DFT results

Compound & Space group & Case & Method & Remark & Result & expt. \\
\hline
polar orthorhombic hafnium oxide & Pca2$_1$ & - & r2SCAN meta-GGA & - & G-modulus 119 GPa; Young's modulus (Y) 302 GPa & HfO2 (P21/c): shear modulus 109.2 GPa (powder, sonic resonance at room temperature); HfO2 (monoclinic, P21/c): Young's modulus 240 GPa (298 K) \\
bismuth rhodium sulfide (BiRh$_3$S$_6$) & P$\bar{3}$1c & (0001) slab & r2SCAN+rVV10 & may be polar & surface energy 0.79 J/m^2 & - \\
manganese rhodium zirconium telluride (MnRhZr$_2$Te$_2$) & P$\bar{4}$m2 & - & r2SCAN+rVV10 & - & bulk modulus K 147 GPa & - \\
Ca-Al compound CaAl$_3$ & Pm$\bar{3}$m & - & r2SCAN meta-GGA & - & E$_p$,mid/E$_p$,max of the three principal plasma energies 1; flat-surface absorptance averaged over the solar spectrum 29 %; T$_{vis}$ (daylight, 10 nm thick film) 9 %; plasmonic quality factor −ε$_1$/ε$_2$ at 350 nm 1.60; optical reflectivity at a wavelength of 350 nm 74 %; polarization-dependent reflectance difference (350 nm) 0 points & - \\
magnesium thioaluminate (MgAl$_2$S$_4$) & Imma & - & DFT (PBEsol) & - & magnetization M 0.00 μB/atom & - \\
GeNaPrS$_2$Te & P3m1 & - & r2SCAN+rVV10 & - & cell volume per atom 26.2 Å^3/atom & - \\
Hf$_2$KSbSe$_6$ & P$\bar{3}$1m & - & r2SCAN meta-GGA & - & bulk modulus K 22 GPa & - \\
thallium indium gallium telluride (Tl$_2$InGaTe$_4$) & P4/nbm & temperature: 600, carriers: electrons, doping: 19 & r2SCAN's bands with HSE06's correction to the gap (with spin-orbit coupling) & - & theoretical E$_g$^SOC 0.81 eV & Tl2InGaTe4 (alloy, I4/mcm): band gap 0.88 eV (photocurrent spectrum) \\